First-principles data

DFT-r2SCAN run on rhombohedral Mg₂Hg₂S₃Se (112̄0) surface (space group R3m, rhombohedral), film thickness 6.3 Å finished: surface energy = 0.4 J/m²
DFT (LDA) run on tetragonal ordered Ge₂.₅Si₀.₅N₄ (space group I4̄, tetragonal), neutral germanium vacancy (site 1 of 2), 28-atom supercell, elemental reference states (remark: doubtful: it includes the strain energy of another functional's geometry) finished: formation energy = 9.2 eV
PBE+D3(BJ) run on trigonal Cd₂In₂O₅ (space group P3̄m1, trigonal) finished: volume = 13 Å³ per atom
DFT-PBEsol run on Ni3Sn2Sb2 (space group C2/m) finished: formation energy = -0.2 eV per atom
DFT-PBEsol run on W₂MoS₄Se₂, free-standing 2D crystal finished: theoretical widest gap near the Fermi level = 1.765 eV, theoretical gap between filled and empty levels = 1.765 eV
DFT-PBE run on monoclinic NaLi₂N₃C₃O₃ (space group Cm, monoclinic) finished: transverse speed of sound in a polycrystal = 2.003 km/s, elastic Debye temperature = 287.6 K
DFT-PBE run on tetragonal HfZrSi₂O₈ (space group I4̄, tetragonal), neutral silicon vacancy (site 1 of 2), 24-atom supercell, elemental reference states finished: formation energy = 13.3 eV
HSE06@PBE run on trigonal GeBi₂Sb₂Te₇ (space group P3m1, trigonal) finished: theoretical widest gap near the Fermi level = 0.467 eV, theoretical gap between filled and empty levels = 0.467 eV
DFT-PBEsol run on cubic titanium monosilicide (110) surface (space group Fm3̄m, cubic), film thickness 3.6 Å finished: theoretical band gap = 0.0 eV; vs observed: bulk TiSi (Pnma): band gap 0 eV (metallic, no gap)
DFT-r2SCAN run on monoclinic CuZr₂ (space group C2/m, monoclinic) finished: density of states within about 0.4 eV of the Fermi level = 0.926 states/eV per atom
DFT-PBEsol run on cubic Sn₃PbS₄ (space group Pm3̄m, cubic) finished: formation energy = -0.5 eV per atom
PBE+D3(BJ) run on trigonal MoSSe (space group P3m1, trigonal), neutral molybdenum vacancy (site 1 of 4), 36-site supercell finished: mean outward shift of the defect site's first shell of neighbours = 0.008 Å, largest shift of a host atom = 0.189 Å
DFT-PBE run on chalcopyrite silver indium selenide (110) surface (space group I4̄2d, tetragonal), film thickness 12.9 Å finished: theoretical smallest direct gap = 0.850 eV; vs observed: bulk AgInSe2 (I-42d): band gap 1.2 eV (powder, optical band gap)
PBEsol+D3(BJ) run on monoclinic InGa₂Al₂Sb₅ (space group Cm, monoclinic), neutral antimony vacancy (next to 1 Al and 3 In), 30-site supercell finished: theoretical gap between filled and empty levels = 0.000 eV
DFT-PBEsol run on rhombohedral NaAgClBr (112̄0) surface (space group R3m, rhombohedral), film thickness 6.1 Å finished: ionization energy = 5.3 eV
DFT-PBEsol run on trigonal Hf₄Al₂CN (112̄0) surface (space group P3̄m1, trigonal), film thickness 4.8 Å finished: density of states within about 0.2 eV of the Fermi level = 0.711 states/eV per atom